DFT results

[PBEsol] Ta₂WTiC₄, (100) thin film, thickness t ≈ 9 Å: unit-cell edge length a = 4.382 Å, unit-cell parameter b = 8.737 Å, average distance from each atom to its closest neighbor = 2.091 Å, height difference Δz between the highest and lowest atoms = 6.761 Å
[r2SCAN] tetragonal Co₃PtAl₄ (P4/mmm): unit-cell edge length a = 3.976 Å, lattice parameter c = 6.115 Å
[PBEsol] monoclinic BaBiO₃ (C2/m), Mo at the Bi position (Mo_Bi) (site 1 of 2), 1 in every 6 substituted: unit-cell edge length a = 10.71 Å, unit-cell parameter b = 6.099 Å, lattice parameter c = 6.182 Å, average distance from the impurity site to the 6 nearest atoms = 1.946 Å, lattice volume change on a per-atom basis = -0.305 %
[r2SCAN+rVV10] monoclinic HfSe₃ (P2₁/m): unit-cell edge length a = 5.405 Å, unit-cell parameter b = 3.726 Å, lattice parameter c = 9.464 Å [lab value: a = 5.379 Å (295 K, powder X-ray diffraction, on the paper's own axes)]
[PBEsol] Mn2PAs (Pmn21): unit-cell edge length a = 3.221 Å, unit-cell parameter b = 5.290 Å, lattice parameter c = 5.870 Å, density = 7.164 g/cm3, average distance from each atom to its closest neighbor = 2.284 Å, minimum atomic pair distance r_min = 2.238 Å
[r2SCAN] tetragonal BaCoGa₆ (P4/mmm), Zn at the Ga position (Zn_Ga) (next to 5 Ga), 8.33% Zn doping: unit-cell edge length a = 4.301 Å, lattice parameter c = 8.223 Å, average distance from the impurity site to the 5 nearest atoms = 2.607 Å, lattice volume change on a per-atom basis = -0.439 %
[r2SCAN] monoclinic Bi₂Se₃O₁₀ (C2/c): unit-cell edge length a = 16.00 Å, unit-cell parameter b = 7.569 Å, lattice parameter c = 8.091 Å, angle β between the conventional lattice vectors a and c = 113.0 deg [lab value: b = 7.438 Å (single crystal, 173 K, single-crystal X-ray diffraction, on the paper's own axes)]
[r2SCAN] monoclinic Pt₂Cu₃ (C2/m), Zn at the Pt position (Zn_Pt), 1 in every 12 substituted: unit-cell edge length a = 8.267 Å, unit-cell parameter b = 3.773 Å, lattice parameter c = 5.860 Å, average distance from the impurity site to the 12 nearest atoms = 2.629 Å, lattice volume change on a per-atom basis = -0.642 %
[r2SCAN] tetragonal MgY₂ (P4/mmm), Ca at the Y position (Ca_Y) (13-fold site), 1 in every 16 substituted: unit-cell edge length a = 3.741 Å, lattice parameter c = 12.88 Å, average distance from the impurity site to the 13 nearest atoms = 3.626 Å, lattice volume change on a per-atom basis = 0.883 %
[r2SCAN] Si3Ge2Sn (I-4m2), As substituting for Sn, 20% As: unit-cell edge length a = 4.008 Å, lattice parameter c = 17.03 Å, average distance from the impurity site to the 4 nearest atoms = 2.494 Å, lattice volume change on a per-atom basis = -1.348 %
[HSE06] ZnO (I4/m): unit-cell edge length a = 8.238 Å, lattice parameter c = 3.371 Å, density = 4.726 g/cm3, average distance from each atom to its closest neighbor = 1.913 Å, minimum atomic pair distance r_min = 1.913 Å [lab value: ZnO (hexagonal, P63mc): density = 5.66 g/cm³]
[r2SCAN] YPd4Zn8 (C2/m), Mg substituting for Zn (12-fold site), 1 in 16: unit-cell edge length a = 10.26 Å, unit-cell parameter b = 8.707 Å, lattice parameter c = 5.422 Å, average distance from the impurity site to the 12 nearest atoms = 2.860 Å, lattice volume change on a per-atom basis = 1.143 %
[r2SCAN] tetragonal MgMo₂Si₂ (P4/mbm): unit-cell edge length a = 6.605 Å, lattice parameter c = 3.323 Å
[PBEsol] CsCl-type CoSi, Nb at the Co position (Nb_Co), 25% Nb doping: unit-cell edge length a = 2.871 Å, average distance from the impurity site to the 8 nearest atoms = 2.487 Å, lattice volume change on a per-atom basis = 12.56 %
[r2SCAN] triclinic CoBiAsO₅ (P1̄), Sb at the Bi position (Sb_Bi), 1 in every 4 substituted: unit-cell edge length a = 5.237 Å, unit-cell parameter b = 6.833 Å, lattice parameter c = 6.815 Å, average distance from the impurity site to the 5 nearest atoms = 2.188 Å, lattice volume change on a per-atom basis = -0.755 %
[r2SCAN] orthorhombic Co₆Al₅Ge (Cmmm), Cu at the Co position (Cu_Co) (14-fold site), 16.7% Cu doping: unit-cell edge length a = 4.045 Å, unit-cell parameter b = 12.10 Å, lattice parameter c = 5.764 Å, average distance from the impurity site to the 14 nearest atoms = 2.664 Å, lattice volume change on a per-atom basis = 3.216 %
[PBEsol] PdAuAgIn (I-4m2): unit-cell edge length a = 4.143 Å, lattice parameter c = 7.889 Å
[r2SCAN] monoclinic MgZn₃O₄ (P2₁/m), N at the O position (N_O) (next to 3 Mg and 3 Zn), 1 in every 16 substituted: unit-cell edge length a = 5.202 Å, unit-cell parameter b = 3.011 Å, lattice parameter c = 10.01 Å, average distance from the impurity site to the 6 nearest atoms = 2.118 Å, lattice volume change on a per-atom basis = 0.428 %
[r2SCAN] TiAlN2 (I-42d): unit-cell edge length a = 4.517 Å, lattice parameter c = 8.857 Å
[r2SCAN] trigonal TiNb₇Al₄C₄ (P3m1): unit-cell edge length a = 3.095 Å, lattice parameter c = 27.91 Å
[r2SCAN] tetragonal Ca₂ZrPd₉ (P4/mmm), Co at the Pd position (Co_Pd) (site 3 of 4), 1 in every 18 substituted: unit-cell edge length a = 4.075 Å, lattice parameter c = 12.03 Å, average distance from the impurity site to the 12 nearest atoms = 2.865 Å, lattice volume change on a per-atom basis = -0.515 %
[HSE06] 3R-LaCuO₂, vanadium at the Cu position, 1 in every 8 substituted: unit-cell edge length a = 3.849 Å, lattice parameter c = 17.01 Å, average distance from the impurity site to the 2 nearest atoms = 1.796 Å, lattice volume change on a per-atom basis = 0.569 %
[r2SCAN] orthorhombic Cu₂GeSe₃ (Cmc2₁): unit-cell edge length a = 11.73 Å, unit-cell parameter b = 6.790 Å, lattice parameter c = 6.499 Å, density = 5.603 g/cm3, average distance from each atom to its closest neighbor = 2.383 Å, mean Se–neighbor distance (4 nearest neighbors) = 2.412 Å [lab value: Cu2GeSe3 (tetragonal): density = 5.57 g/cm³ (directly measured)]
[r2SCAN] tetragonal LaAu₄Ag₂ (I4/mmm): unit-cell edge length a = 7.236 Å, lattice parameter c = 5.406 Å
[r2SCAN] orthorhombic Ba₅Ag₂Sn (Fmmm), Pd at the Ag position (Pd_Ag), 1 in every 8 substituted: unit-cell edge length a = 12.73 Å, unit-cell parameter b = 12.78 Å, lattice parameter c = 16.01 Å, average distance from the dopant site to its nearest neighbor = 2.877 Å, lattice volume change on a per-atom basis = -0.965 %
[r2SCAN] cubic Ba₂YbReO₆ (Fm3̄m), Cl at the O position (Cl_O), 1 in every 24 substituted: unit-cell edge length a = 8.421 Å, average distance from the dopant site to its nearest neighbor = 2.286 Å, lattice volume change on a per-atom basis = 3.066 %
[r2SCAN+D3(BJ)] orthorhombic TiGeTe₄ (Cmc2₁), Sb at the Te position (Sb_Te) (site 4 of 4), 1 in every 24 substituted: unit-cell edge length a = 3.871 Å, unit-cell parameter b = 16.02 Å, lattice parameter c = 10.85 Å, average distance from the impurity site to the 3 nearest atoms = 2.845 Å, lattice volume change on a per-atom basis = -0.654 %
[r2SCAN] cubic CaSiO3 perovskite (Pm-3m), Ru substituting for Si, 1 in 7: unit-cell edge length a = 3.620 Å, average distance from the impurity site to the 6 nearest atoms = 1.941 Å, lattice volume change on a per-atom basis = 4.187 %
[r2SCAN] L12 Au₃Cu, Lu at the Au position (Lu_Au), 1 in every 24 substituted: unit-cell edge length a = 4.030 Å, average distance from the impurity site to the 12 nearest atoms = 2.877 Å, lattice volume change on a per-atom basis = 1.335 %
[r2SCAN] Ti4SbN2S (P-6m2): unit-cell edge length a = 3.226 Å, lattice parameter c = 11.81 Å
[r2SCAN] Cr3Si-type Nb₃Pt, W at the Nb position (W_Nb), 1 in every 24 substituted: unit-cell edge length a = 5.164 Å, average distance from the impurity site to the 14 nearest atoms = 2.985 Å, lattice volume change on a per-atom basis = -0.410 %
[r2SCAN] tetragonal Sr₄In₂N (I4₁/amd), B at the N position (B_N), 1 in every 4 substituted: unit-cell edge length a = 5.303 Å, lattice parameter c = 30.95 Å, average distance from the impurity site to the 6 nearest atoms = 2.753 Å, lattice volume change on a per-atom basis = 3.406 %